First-principles data

[PBEsol] PtYSb (F-43m, cubic), at 1 GPa: calculated VBM–CBM gap = 0.4 eV [experiment: PtYSb (F-43m) at ambient pressure: band gap = 0.16 eV (high-temperature resistivity)]
[PBEsol] ScInAlN3 (P3m1): calculated VBM–CBM gap = 1.7 eV
[GW (G0W0@PBE)] Zn2SrAs2 (P-3m1, trigonal): calculated VBM–CBM gap = 0.9 eV
[PBEsol] B2NAs (P-4m2), +3% uniaxial strain along [110]: calculated VBM–CBM gap = 0.0 eV
[GLLB-SC] WSrO4 (I4_1/a, tetragonal), on the lattice of CaWO4: calculated VBM–CBM gap = 6.7 eV
[HSE06@PBE] tetragonal InLiO2: calculated VBM–CBM gap = 3.3 eV [experiment: band gap = 4.0 eV (tetragonal, powder, UV-vis diffuse reflectance)]
[GW (G0W0@PBE)] rock-salt BaSe (Fm-3m, cubic), -2% biaxial strain in the (001) plane: calculated VBM–CBM gap = 3.0 eV [experiment: unstrained BaSe (Fm-3m): band gap = 3.58 eV]
[PBEsol] AgCs2SbCl6 double perovskite, at 6 GPa: calculated VBM–CBM gap = 0.8 eV
[HSE06@PBE] Al2MgGeN4 (I-4, tetragonal): calculated VBM–CBM gap = 4.4 eV
[PBE+D3(BJ)] ordered Cs0.5K0.5F (P4/mmm, tetragonal): calculated VBM–CBM gap = 5.0 eV
[PBE+D3(BJ)] GaBNAs (P-6m2), -1% biaxial strain in the (0001) plane: calculated VBM–CBM gap = 0.0 eV
[GW (G0W0@PBEsol)] MgCN2 (R-3m, rhombohedral): calculated VBM–CBM gap = 6.2 eV